Calculated properties

F$_2$Mn$_3$NpO$_6$ (C2/m, No. 12) by HSE06 → computed least direct gap 1.96 eV
barium monoaluminate (Ama2, No. 40) by HSE06 → computed least direct gap 5.57 eV, computed band gap with spin-orbit coupling 5.57 eV; vs measured: BaAl2O4 (P63): optical gap = 6.5 eV (roughly, at 10 K, by ultraviolet excitation spectroscopy, on a powder), band gap = 5.8 eV (approximate)
Ba2ErSbO6 (Fm-3m) by r2SCAN (remark: 4f levels left out) → computed least direct gap 4.59 eV, computed band gap with spin-orbit coupling 4.58 eV, computed least direct gap with spin-orbit coupling 4.58 eV
Ruddlesden-Popper Al$_2$O$_7$Sm$_2$Sr by HSE06 (remark: 4f levels left out) → computed least direct gap 5.41 eV